Simulation summary

AlNiMg2 (P63/mmc), uniaxial strain ∥ [1-100]: -0.75% by DFT (PBEsol) => cell volume per atom 16 Å3/atom
Sn5AuSb4 (I4/mmm) by PET-OMat-S (machine-learned potential) => cell volume per atom 29 Å3/atom
Cd2Ca6N (Fm-3m), -0.5% equibiaxial strain in (111) by HSE06 hybrid DFT => cell volume per atom 29 Å3/atom
Ca2RuCoSn4 (Amm2) by r2SCAN meta-GGA => cell volume per atom 22 Å3/atom
Pt6Ag2Zn (Fmmm), +3.6% biaxial strain in the (001) plane by r2SCAN meta-GGA => cell volume per atom 16 Å3/atom
Mo2Co (I4/mcm), -2.25% uniaxial strain along [110] by SevenNet-0 (machine-learned potential) => cell volume per atom 14 Å3/atom
MoBaS4 (I41/a), +0.8% equibiaxial strain in (001) by PET-OMat-S (machine-learned potential) => cell volume per atom 29 Å3/atom
LaNiO6Cl (P312) by mBEEF (remark: not the ground state) => cell volume per atom 12 Å3/atom
PbNbAs (P4/nmm) by vdW-DF3-opt1 => cell volume per atom 21 Å3/atom
Sb2Se2Te (R3m) by PET-OMAD-S+D3(BJ) (machine-learned potential) => cell volume per atom 26 Å3/atom; vs experiment: volume = 28.79 Å³/atom (diffraction)
AgCd2InSe4 (Cm) by SOGGA => cell volume per atom 27 Å3/atom
Nb2IrAl5 (C2/m) by DFT (PBEsol) => cell volume per atom 16 Å3/atom
C7H7BrN2S (P-1), at 2 GPa by r2SCAN+D3(BJ) => cell volume per atom 10 Å3/atom; vs experiment: C7H7BrN2S (P-1) at ambient pressure: volume = 11.90 Å³/atom (100 K, diffraction)
Sn2GeTe6 (P-3m1) by r2SCAN+rVV10 => cell volume per atom 30 Å3/atom
Cd2PbS3 (P3m1) by PET-OMAD-S (machine-learned potential) => cell volume per atom 28 Å3/atom
Yb2O2S (P-3m1), at 3 GPa by r2SCAN-L => cell volume per atom 15 Å3/atom
TiAg2BaTeS2Se (P1) by MS1 => cell volume per atom 28 Å3/atom
Al3B2Sb5 (I-4m2) by HSE06 hybrid DFT => cell volume per atom 24 Å3/atom
BiLiO2 (P21/m) by PBEsol+U+D3 => cell volume per atom 14 Å3/atom; vs experiment: BiLiO2 (Ibam): volume = 14.51 Å³/atom (diffraction)
Si4CSn3 (R3m) by DFT (PBEsol) => cell volume per atom 23 Å3/atom
C2H8ClN (C2/m) by HSE06+D3 => cell volume per atom 9 Å3/atom
InAu6Sb (Pmm2), uniaxial strain ∥ [100]: +3% by DFT (PBEsol) => cell volume per atom 18 Å3/atom
MoB-type WB, uniaxial strain ∥ [100]: +1.5% by r2SCAN+rVV10 => cell volume per atom 10 Å3/atom; vs experiment: unstrained WB (I41/amd): volume = 10.27 Å³/atom (diffraction)
Se (Pm-3m) by DFT-LDA => cell volume per atom 22 Å3/atom; vs experiment: Se (P21/c): volume = 29.25 Å³/atom (150 K, diffraction)
cubic CsPbCl3 (Pm-3m), -1% biaxial strain in the (001) plane by r2SCAN meta-GGA => cell volume per atom 36 Å3/atom; vs experiment: unstrained CsPbCl3 (Pm-3m): volume = 35.22 Å³/atom (diffraction)
Ba3C (Cmme) by r2SCAN meta-GGA => cell volume per atom 42 Å3/atom
Ga3In2P4As (Cm), uniaxial strain ∥ [100]: +1% by GFN1-xTB (tight binding) => cell volume per atom 24 Å3/atom
Cd2SeTe (R3m) by r2SCAN meta-GGA => cell volume per atom 32 Å3/atom
Pt3Mn (P4/mmm), +0.8% equibiaxial strain in (001) by DFT (PBEsol) => cell volume per atom 14 Å3/atom; vs experiment: unstrained Pt3Mn (Pm-3m): volume = 14.83 Å³/atom (diffraction)
GaCu2Ag (P4/mmm) by DFT (PBEsol) => cell volume per atom 14 Å3/atom
AuNiCr2 (P4/mmm), uniaxial strain ∥ [110]: +2.4% by PET-OMat-S (machine-learned potential) => cell volume per atom 13 Å3/atom
SnNbBa2O6 (P4/mmm) by N12 => cell volume per atom 15 Å3/atom